DFT results

In experiments on Ba2YBiO6 (Fm-3m), the volume is 15.73 Å³/atom (diffraction). double perovskite Ba2YBiO6 (space group Fm-3m) was studied in r2SCAN+rVV10, where its volume per atom equals 15.8 Å3/atom. When GeO2 (P42/mnm) is measured, the density is 6.279 g/cm³ (rutile structure, 298 K) and the cohesive energy is 4.9919 eV per atom (tetragonal, 0 K). Within r2SCAN+rVV10, rutile germanium dioxide is found to have a crystal density of 6.26 g/cm³, a formation energy with respect to competing phases of -526 meV atom⁻¹ and an atomization energy per atom of 5.16 eV per atom. Within HSE06+D3, cadmium platinum tungsten selenide (CdPtW3Se12) (space group P312) is found to have a computed minimum direct energy gap of 1.28 eV, a computed E_gap with SO coupling of 1.06 eV, a crystal density of 5.05 g/cm³ and a formation energy with respect to competing phases of 483 meV atom⁻¹. Within r2SCAN, Li11(PO4)4 (space group P21/m) is found to have a shear modulus of 37 GPa and a Young's modulus E of 94 GPa. Within r2SCAN, Ca3Hf5C5O3 (space group P4/mmm) is found to have a surface energy γ of the lowest-energy face in its most stable termination of 0.77 J/m² and a work function Φ for the most stable facet and termination of 1.65 eV. cesium vanadium oxide (CsV3O6) (space group P21/m) was studied in r2SCAN, where its crystal density equals 4.01 g/cm³, its formation energy with respect to competing phases equals 72 meV atom⁻¹ and its atomization energy per atom equals 5.72 eV per atom. Within r2SCAN, LiCdAl3Si3O12 (space group P-3) is found to have a formation enthalpy of -2.90 eV per atom. In experiments on NaGaO2 (β-NaFeO2 type, Pna21), the density is 3.91 g/cm³. Within r2SCAN+rVV10, NaGaO2 (space group Fd-3m) is found to have a crystal density of 5.22 g/cm³ and an atomization energy per atom of 4.53 eV per atom. La4Cu2O4(SO4)Se2 (space group Ccce) was studied in r2SCAN, where its magnetization M equals 0.00 μB/atom. The (20-1) face of calcium magnesium nitride (Ca7Mg2N6) (space group C2/m) was studied in r2SCAN+U, where its ionization potential equals 2.56 eV. Within r2SCAN, the (01-15) SrCa3Zr16C12N8 surface (space group R-3m) is found to have an E_ad (intact NH3, r2SCAN) of -0.78 eV. K2SrTeI2 (space group Ibam) was studied in r2SCAN, where its computed minimum direct energy gap equals 3.18 eV. The (116) face of calcium palladium arsenide (CaPdAs) (space group I41md) was studied in r2SCAN, where its E_ad (intact H2, r2SCAN) equals -0.25 eV. calcium platinum silicide (Ca2PtSi3) (space group P6/mmm) was studied in r2SCAN, where its formation enthalpy equals -0.85 eV per atom. zirconium aluminum nitride (Zr6Al4N3) (space group C2/m) was studied in r2SCAN, where its B_0 equals 155 GPa. Within r2SCANh, cadmium zinc iodide (Cd2Zn3I8) (space group P21/m) is found to have a computed E_gap of 3.20 eV.